Simulation summary

HSEsol run on CdSnSe₂ (space group P4/mmm, #123), constrained to the CdHgSe₂ lattice finished: density of states N(E) averaged over approximately E_F ± 0.2 eV = 0.150 states/eV per atom
GGA-PBEsol run on AuCu₃ (space group Pmm2, #25) finished: average volume per atom = 13 Å³/atom [experimental value: AuCu3 (Pm-3m): volume 13.08 Å³/atom (diffraction)]
PBEsol0 run on Na₂MgC₂O₆ (space group R3̄m, #166) finished: average volume per atom = 10 Å³/atom [experimental value: Na2MgC2O6 (R-3): volume 10.52 Å³/atom (diffraction)]
LAK run on Co₃PtNi₂ (space group P3m1, #156) (remark: doubtful: it includes the strain energy of another functional's geometry) finished: ΔE_f = 0.0 eV/atom
r²SCAN run on Ti2CuGe (space group P4/mmm) finished: a-axis length = 3.939 angstrom, cell parameter along the c axis = 3.786 angstrom, mass per unit volume = 6.555 g/cm³, average nearest-neighbour interatomic distance = 2.732 angstrom
GGA-PBEsol run on Pb6CdSe7 (space group I4/mmm), -0.5% biaxial strain in the (110) plane finished: energy difference ΔE with respect to the unstrained lattice = 0.635 meV atom⁻¹, mean biaxial stress (tension positive) = -0.745 GPa
GGA-PBEsol run on Mo3Cr (space group Immm), +2% biaxial strain in the (001) plane finished: average volume per atom = 15 Å³/atom
LDA run on ZrTiTe4 (space group P2/m), -1.2% biaxial strain in the (100) plane (remark: doubtful) finished: density of states N(E) averaged over approximately E_F ± 0.2 eV = 0.350 states/eV per atom
DD-RSH-CAM run on AsFCl₂ (space group Cm, #8), at p = 6 GPa finished: calculated minimum direct band gap = 4.891 eV
PET-MAD-S 1.6 (machine-learned potential) run on Sc3HfZr2Ni6 (space group C2/m), -1% biaxial strain in the (001) plane (remark: without LO-TO splitting) finished: top zone-centre optical mode = 242 cm⁻¹
r2SCAN+D3(BJ) run on HfH₂S₂ (space group C2/m, #12) (remark: doubtful) finished: cell parameter along the c axis = 8.393 angstrom
GGA-PBEsol run on LuSi2NbO8 (space group I-4m2) finished: lowest optical phonon frequency at Γ (imaginary shown as negative) = 116.9 cm⁻¹, average high-frequency dielectric constant = 4.546, κ_l,avg (300 K) = 13.51 W m⁻¹ K⁻¹, 300 K lattice thermal conductivity (LTC) transverse to the c axis = 13.50 W m⁻¹ K⁻¹, c-axis lattice thermal conductivity at 300 K = 13.54 W m⁻¹ K⁻¹, κ_l,avg (300 K, no isotope scattering) = 13.53 W m⁻¹ K⁻¹